Crystal, Symmetry, System, Functional, Result, expt.
cristobalite-like GeSe₂, I-42d, -, HSE06+D3, calculated minimum vertical gap between the valence and conduction bands 2.69 eV; calculated band gap with SOC 2.10 eV; calculated density 5.00 g/cc; ΔE vs. competing phases -36 meV per atom, GeSe2 (P21/c): band gap 2.5 eV (crystalline); GeSe2 (amorphous): optical gap 2.25 eV; GeSe2 (orthorhombic): density 4.345 g/cm³
CaCdW₂O₈, I-4, -, r²SCAN, formation energy -2.46 eV/atom, -
La₃FeO₆, Cmc2₁, -, "r2SCAN+U, with HSE06's ε∞", static relative permittivity 17.2, -
Ga₂SiO₅, Pnnm, "temperature: 300, mass of: Si, mass: 72.6", "Boltzmann equation in r2SCAN, with Si's mass set to 72.6", "directionally averaged κL at room temperature from the r2SCAN phonon BTE with one element's mass altered 5.15 W/m-K; r2SCAN Boltzmann-transport lattice thermal conductivity κl along the best-conducting direction at room temperature after mass substitution on one element 5.91 W/m-K; r2SCAN BTE phonon thermal conductivity κph in the direction of poorest heat conduction at room temperature, with one element assigned a different mass 3.64 W/m-K; κL,max/κL,min at room temperature (r²SCAN, BTE, mass of one element modified) 1.62; mean phonon thermal conductivity of the isotopically pure crystal at room temperature from the Boltzmann transport equation in r2SCAN, with the mass of one element altered 5.19 W/m-K; mean phonon Γ/ω at room temperature (r2SCAN BTE, atomic mass of one species altered) 2.72 %", -
PbCu₂O₂, C2/c, -, r²SCAN, cell volume per atom 15.0 A^3/atom, volume 15.08 Å³/atom (diffraction)
Cu2CoTeO6, I212121, -, r2SCAN+U, shear modulus 63 GPa; Young's modulus of elasticity 167 GPa, -
BaSiO₃, P2₁2₁2₁, -, r²SCAN, electronic dielectric permittivity εel (r2SCAN meta-GGA) 2.84, -
Y4ZnS3, I4/mmm, -, r²SCAN, bulk modulus B0 84 GPa, -
SrIr₂GaSi, P4/nmm, (100) facet, r²SCAN, WF 3.74 eV, -
MnVSbO6, Pbcn, -, "HSE06, on the structure from r2SCAN+U, of the electrons alone, at long wavelengths", refractive index anisotropy (Δn) 0.166; refractive index n 2.234, -
Sr₂GdRuO₆, P2₁/c, -, r²SCAN, calculated band-gap energy 1.11 eV, -
Ba₄Sr₈Ca, R-3m, -, LDA, magnetic moment 0.00 μB per atom, -